monoclinic Si5C4Ge in Cm, neutral Si vacancy defect (next to 3 C), 30 atoms/cell / AM05 / density of states within about 0.4 eV of the Fermi energy: 0.089 states/eV per atom
gamma-InSe in R3m, sheet, 2 layers / DFT (LDA) (remark: doubtful) / hole eff. mass (directional harmonic avg.): 2.209 m_0
orthorhombic ZnMgO2 in Pmc2_1, (010) slab, 5.7 Å thick film / HSE06@PBE / calculated lowest direct bandgap: 4.057 eV; vs lab value: ZnMgO2 (alloy, P63mc): band gap 4.5 eV (film)
Sn2SeS3, neutral S-on-Sn antisite (next to 4 S and 2 Se) in a sheet, 36 atoms/cell / HSE06@PBE / IP: 7.02 eV
monoclinic Al2B3N5 in C2, (100) slab, 6.3 Å thick film / DFT (PBE) / IP: 5.77 eV
trigonal GaB2Al3N6 in P31m / DFT (r2SCAN) / electron effective mass m*: 0.42 m_0
face-centered cubic Ti, (110) slab, 17.2 Å thick film / DFT (PBEsol) / mean nearest-neighbour (NN) spacing: 2.806 Å / film thickness t from the outermost nuclear positions: 15.50 Å / minimum interatomic distance: 2.733 Å
trigonal YCe2O3 in P-3m1, Gd substituting for Y, site fraction 1/4 / DFT (PBEsol) / lattice constant a: 3.427 Å / c-axis lattice parameter: 8.520 Å / ⟨d⟩ from the doped site to its 6 NNs: 2.389 Å / ΔV_atom/V_atom: 0.393 %
Mn2SSe in R-3m, neutral Se-on-Mn antisite, 28-atom cell, from the pure elements / DFT (LDA) (remark: doubtful: it includes the strain energy of another functional's geometry) / E_f: 1.80 eV
trigonal TiHf2S6 in P-3m1, In substituting for Hf, 25% In doping / DFT (LDA) / calculated ε(lowest unoccupied) − ε(highest occupied): 0.000 eV
tetragonal GaIn2NAs2 in I-4m2 / DFT (PBE) / lattice constant a: 4.005 Å / c-axis lattice parameter: 16.92 Å / D_calc: 5.668 g/cc / mean nearest-neighbour (NN) spacing: 2.375 Å / average nearest-neighbor distance around N (CN = 4): 2.286 Å
trigonal Mo2S3Se in P3m1, neutral S-on-Mo antisite (next to 6 S), 24-atom supercell, referenced to the pure elements / DFT (LDA) (remark: doubtful: it includes the strain energy of another functional's geometry) / E_f: 6.13 eV
Na2Li2TeSe in R3m, (11-20) surface, 11.8 Å film / DFT (PBEsol) / mean nearest-neighbour (NN) spacing: 2.745 Å / film thickness t from the outermost nuclear positions: 10.10 Å / minimum interatomic distance: 2.552 Å
orthorhombic Sn2SiGeO8 in Immm / DFT (r2SCAN) / average volume per atom: 10.3 Å^3/atom
wurtzite GaP / DFT (PBEsol) / calculated VBM–CBM gap: 1.32 eV; vs lab value: GaP (wurtzite, P63mc): band gap 2.13 eV (nanostructure, 4 K)
tetragonal WGeSi in I4mm, (110) slab, 11.5 Å thick film / DFT (LDA) / E_vac − EF: 4.48 eV
orthorhombic ZnCdTe2 in Pmn2_1 / PBE0@PBE / calculated VBM–CBM gap: 2.35 eV
orthorhombic BiInNi2 in Pmn2_1, (100) slab, 6.0 Å thick film / optB88-vdW / γ_surf: 1.16 J/m²
trigonal Sn2GeSeTe2 in P3m1, Bi substituting for Sn (next to 6 Te), site fraction 1/8 / DFT (PBEsol) / lattice constant a: 4.264 Å / c-axis lattice parameter: 10.71 Å / ⟨d⟩ from the doped site to its 6 NNs: 3.169 Å / ΔV_atom/V_atom: 0.614 %
orthorhombic Zr3NbO8 in Pmm2 / DFT (PBE) (remark: doubtful) / density of states within about 0.4 eV of the Fermi energy: 0.298 states/eV per atom
monoclinic InSc4N5 in C2/m, (100) slab, 4.6 Å thick film / r2SCAN+D3(BJ) / calculated VBM–CBM gap: 0.00 eV
orthorhombic V2O2ClBr in Pmm2, 2D form, 1 monolayer / PBE+D3(BJ) / energy of cleavage: 0.28 J/m²
monoclinic VHf2C3 in P2/m, Sc substituting for Hf (site 2 of 3), 25% Sc doping / DFT (PBE) / density of states within about 0.4 eV of the Fermi energy: 0.296 states/eV per atom
BiSb3Se3Te3, neutral Se-on-Sb antisite (next to 3 Se) in a sheet, 20 atoms/cell / PBEsol+D3(BJ) (remark: doubtful) / E_vac − EF: 5.34 eV